Calculations on lanthanum(III) iodide (Cmcm) with r2SCAN+D4 yield an atomic volume of 40 Å³ per atom.

With DFT-r2SCAN, we obtain for Ba$_{2}$CaHg$_{2}$ (I4/mmm) an atomic volume of 37 Å³ per atom.

With DFT-r2SCAN, we obtain for Li$_{4}$PaAgSi$_{3}$ (Pmm2) an atomic volume of 16 Å³ per atom.

With r2SCAN+rVV10, we obtain for BeTi2N3 (P63mc) an atomic volume of 9 Å³ per atom.

With optB86b-vdW, we obtain for NaCl-type stannous sulfide an atomic volume of 24 Å³ per atom. In the lab, it shows a volume of 24.39 Å³/atom (diffraction).

With DFT-PBE, we obtain for TiNi$_{2}$Ga$_{2}$ (I4/mmm) an atomic volume of 14 Å³ per atom.

With DFT-PBEsol, we obtain for BaRh$_{2}$Al$_{2}$ (I4/mmm) an atomic volume of 19 Å³ per atom.

With DFT-r2SCAN, we obtain for CHPO (Pmn2$_{1}$) an atomic volume of 9 Å³ per atom.

Calculations on RbIn$_{2}$Ga$_{2}$P$_{2}$ (Immm) with DFT-PBEsol yield an atomic volume of 27 Å³ per atom.

Calculations on TlHgF$_{2}$ (C2/m) with rev-vdW-DF2 yield an atomic volume of 21 Å³ per atom.

Calculations on AcNbO$_{3}$ (Pm-3m) with DFT-r2SCAN yield an atomic volume of 14 Å³ per atom.

Calculations on Pb$_{2}$TeI$_{2}$ (R-3m) with HSE06+D3 yield an atomic volume of 37 Å³ per atom.

With DFT-r2SCAN, we obtain for CsCd4As3 (P4/mmm) an atomic volume of 28 Å³ per atom. As measured, it has a volume of 27.29 Å³/atom (200 K, diffraction).

With DFT-r2SCAN, we obtain for Tl$_{2}$HfF$_{6}$ (Fm-3m) an atomic volume of 19 Å³ per atom.

With r2SCAN+rVV10, we obtain for Si2PF11 (P3m1) an atomic volume of 15 Å³ per atom.

With DFT-r2SCAN, we obtain for MoReAl$_{2}$Ge$_{2}$ (P4mm) an atomic volume of 15 Å³ per atom.